Computed values

| crystal | symmetry | method | result | lab value |
|---|---|---|---|---|
| tetragonal Ti₃ZnCo₂ | P4/mmm | PBEsol | bulk modulus 166 GPa | - |
| hcp Pd | - | LDA | C33 328.7 GPa; C44 33.57 GPa; Poisson's ratio (Hill) 0.403; polycrystalline longitudinal sound velocity 4.804 km/s; isotropic aggregate V_S 1.933 km/s; θ_D from the mean sound velocity 268.8 K | Pd (Fm-3m): Poisson's ratio = 0.39 (296 K, annealed), Debye temperature = 274 K (compiled low-temperature limit); Pd (fcc, Fm-3m): longitudinal speed of sound = 4540 m/s (293 K), transverse speed of sound = 1900 m/s |